{"formula": "Al2Zn3O6", "sg": "R3m, no. 160", "xc": "PET-OMat-S (machine-learned potential)", "remark": "without LO-TO splitting", "top zone-centre optical mode [cm^-1]": 693}
{"formula": "wurtzite GaN", "sg": "P63mc, no. 186", "case": "+4.5% shear deformation between [11-20] and [1-100]", "xc": "r2SCAN meta-GGA", "elastic strain energy [meV per atom]": 8.272, "tangential stress [GPa]": 5.178}
{"formula": "BeMg2S3", "sg": "Cc, no. 9", "case": "+3% shear deformation between [010] and [001]", "xc": "DFT (PBEsol)", "static dielectric constant κ": 7}
{"formula": "Cu2InGaSe4", "sg": "I-4", "xc": "PET-OMat-S+D3(BJ) (machine-learned potential)", "ΔEf [eV per atom]": -0.4}
{"formula": "Hf2WPd", "sg": "P4/mmm", "case": "+1.5% uniaxial strain along [110]", "xc": "HSE06 hybrid DFT", "frequency of the lowest Γ-point optical mode (negative values denote imaginary frequencies) [cm^-1]": 84.30}
{"formula": "GaNbO4", "sg": "Cmcm", "xc": "vdW-DF-C09", "harmonic average of the effective mass of holes over crystal directions [mₑ]": 1.341}
{"formula": "Zn4Cu2Fe", "sg": "I4/mmm, no. 139", "xc": "DFT (PBEsol)", "total magnetic moment per atom [μB per atom]": 0.3}
{"formula": "CdZn3Se4", "sg": "R3m", "case": "+1.2% biaxial strain in the (11-20) plane", "xc": "DFT (PBEsol)", "theoretical energy gap [eV]": 0.7, "lab value": "CdZn3Se4 (alloy, F-43m): band gap = 2.46 eV (film, 15 K, photoluminescence)"}
{"formula": "PbPt2Ti2Si", "sg": "R3m, no. 160", "xc": "GW (G0W0@r2SCAN)", "theoretical direct gap Eg,dir [eV]": 1.534}
{"formula": "AlGaSb2", "sg": "I-42d, no. 122", "xc": "HSE06 hybrid DFT", "average electron effective mass [mₑ]": 0.15}
{"formula": "Tl4SSe", "sg": "C2/m, no. 12", "xc": "rVV10", "lattice parameter along the a axis [Å]": 13.72, "length of lattice vector b [Å]": 4.435, "c-axis lattice parameter [Å]": 7.685, "volumetric mass density [g cm⁻³]": 7.960, "mean nearest-neighbour (NN) spacing [Å]": 2.994, "β angle of the conventional unit cell [degrees]": 124.0}
{"formula": "AgKSe", "sg": "P4/nmm, no. 129", "xc": "r2SCANh", "V/N [A^3/atom]": 26, "lab value": "volume = 25.84 Å³/atom (diffraction)"}